Simulation summary

ordered Mg0.6Zn0.4O [C2/m], neutral missing O atom (next to 3 Mg and 3 Zn), 30-atom host supercell by DFT (LDA) -> average outward relaxation of the first-neighbor shell around the defect -0.063 Å, maximum host-atom displacement 0.267 Å
ordered Ta0.5Nb0.5N [Pmm2] by DFT-PBEsol -> density of states within about 0.4 eV of the Fermi energy 0.093 states/eV per atom, Hill-averaged shear modulus GH 243.1 GPa, Hill Young's modulus EH 592.6 GPa
HfZrS4 [C2/m], sheet, 3 layers by r2SCAN+rVV10 -> theoretical minimum vertical band gap 1.450 eV
SiO2, (0001) film, about 9 Å thick, with S for the outermost O by DFT-PBEsol -> average distance from each atom to its closest neighbor 1.662 Å, height difference Δz between the highest and lowest atoms 9.656 Å, distance from a substituted site to the nearest host atom in the film 1.937 Å
BaNCSCl [P21/m], (010) surface, 9.1 Å film by PBEsol+D3(BJ) -> ionization potential (IP) 5.7 eV
PdSeS [Pca2_1], neutral S antisite on the Se site, 24-atom simulation cell, with respect to the elemental phases by DFT-PBE (remark: doubtful: it includes the strain energy of another functional's geometry) -> formation enthalpy -0.2 eV
bcc elemental iron(001), 8.5 Å thick by DFT-PBE -> theoretical energy gap 0.0 eV; vs expt.: bulk Fe (Im-3m): band gap = 0 eV (a metal, no gap)
tetragonal thallium indium selenide by DFT-PBEsol -> cell volume per atom 27 Å3/atom; vs expt.: volume = 27.77 Å³/atom (diffraction)
zinc germanium dinitride (ZnGeN2) [P2_1/c] by DFT (r2SCAN) -> theoretical minimum vertical band gap 1.949 eV; vs expt.: ZnGeN2 (Pna21): band gap = 3.2 eV
Sc3Ga2N5 [I4/mmm], (110) surface, 8.8 Å film by DFT (LDA) (remark: doubtful: it includes the strain energy of another functional's geometry) -> γ_surf 1.3 J/m²
Mg2AsH [P4/mmm], C substituting for As, 1 in 8 by DFT-PBEsol -> unit cell dimension a 4.205 Å, unit-cell parameter c 3.521 Å, average distance from the dopant site to its 8 nearest neighbors 2.514 Å, atomic volume change ΔΩ/Ω0 -3.249 %
L12 Ni3Mn [Pm-3m], (111) surface, 6.1 Å film by PW91 -> density of states within about 0.2 eV of the Fermi energy 1.144 states/eV per atom, spin polarisation near the Fermi level -40.73 %, highest spin moment of any atom 3.744 Bohr magnetons
SnCaGeO5 [C2/c] by DFT-PBEsol -> cell volume per atom 13 Å3/atom
Ni3Pb2S2 [R-3m] by DFT-PBE -> unit cell dimension a 5.694 Å, unit-cell parameter c 13.77 Å, crystallographic density Dx 8.431 g/cm³, average distance from each atom to its closest neighbor 2.369 Å, mean Pb–neighbor distance (6 nearest neighbors) 2.835 Å; vs expt.: a = 5.591, c = 13.579 Å (shandite), density = 8.72 g/cm³ (shandite)
SnZnSc2O6 [R3] by DFT-PBEsol -> formation energy from the elements -2.6 eV/atom
ZrSiN2O [Cm] by MACE-MPA-0 (machine-learned potential) -> bulk modulus 87 GPa
HfTiN2 [P-3m1], (10-10) surface, 10.5 Å film by DFT (r2SCAN) (remark: doubtful: it includes the strain energy of another functional's geometry) -> γ_surf 1.9 J/m²
NbTaSrBa3O9 [P3m1] by MACE-MPA-0+D3(BJ) (machine-learned potential) -> largest normal-mode wavenumber at the simulation cell's Brillouin-zone center 814.3 1/cm, mixing energy relative to Ba3SrNb2O9 and Ba3SrTa2O9 in the P-3m1 structure -1.130 meV atom⁻¹
2H AlCu3 martensite(100), 8.5 Å thick by DFT-PBE -> average distance from each atom to its closest neighbor 2.577 Å, slab thickness d between the centres of the outermost atoms 6.504 Å, minimum interatomic distance 2.567 Å
monoclinic cobalt monogermanide(100) [C2/m], 5.8 Å thick by DFT-PBE -> E_vac − EF 4.4 eV
indium monobismuthide (InBi) [P4/nmm], Sn-on-Bi substitution, doped with 25% tin by DFT (LDA) -> density of states within about 0.4 eV of the Fermi energy 0.435 states/eV per atom
PbHCl(11-20) [P6_3/mmc], 5.9 Å thick by DFT-PBEsol -> slab thickness d between the centres of the outermost atoms 3.771 Å, minimum interatomic distance 1.981 Å
ZrO2 [P42/nmc], (100) surface, 10.7 Å film by DFT (LDA) -> ionization potential (IP) 6.0 eV
InScSiGeO7 [P1], P-on-O substitution (site 2 of 7), 1-in-21 replacement by DFT-PBE -> net spin magnetic moment per cell 1 Bohr magnetons, highest spin moment of any atom 0.329 Bohr magnetons
ZnMg2S3(11-20) [P-3m1], 9.1 Å thick by DFT-PBEsol -> ionization potential (IP) 5.0 eV
Co3Cu2 [C2/m] by DFT-PBEsol -> total magnetic moment per atom 1.0 μB/atom
WSeTe, neutral Se antisite on the Te site in a sheet, in-plane strain εxx = εyy = +1.2%, 36 atoms per cell by DFT-PBEsol (remark: doubtful) -> ionization potential (IP) 5.4 eV
PdRbCsCl6 [F-43m] by DFT (LDA) -> transverse elastic wave velocity in the polycrystal 1.706 km s⁻¹, θD from elastic constants 192.8 K
gallium mononitride (GaN), (10-10) facet, 11.2 Å thick by HSE06@PBE -> ionization potential (IP) 6.5 eV; vs expt.: GaN (P63mc): ionisation energy = 7.5 eV (p-type; sum of electron affinity and band gap)
Te7Se5 [P1] by hybrid DFT (HSE06) (remark: doubtful: it includes the strain energy of another functional's geometry) -> ΔE_mix vs. P3121 Te and P3121 Se 10.19 meV atom⁻¹
lanthanum oxytelluride (La2O2Te) [I4/mmm], (101) facet, 11.8 Å thick by hybrid DFT (HSE06) -> theoretical minimum vertical band gap 2.064 eV
RhTi2 [I4/mcm] by DFT (LDA) -> density of states within about 0.4 eV of the Fermi energy 1.506 states/eV per atom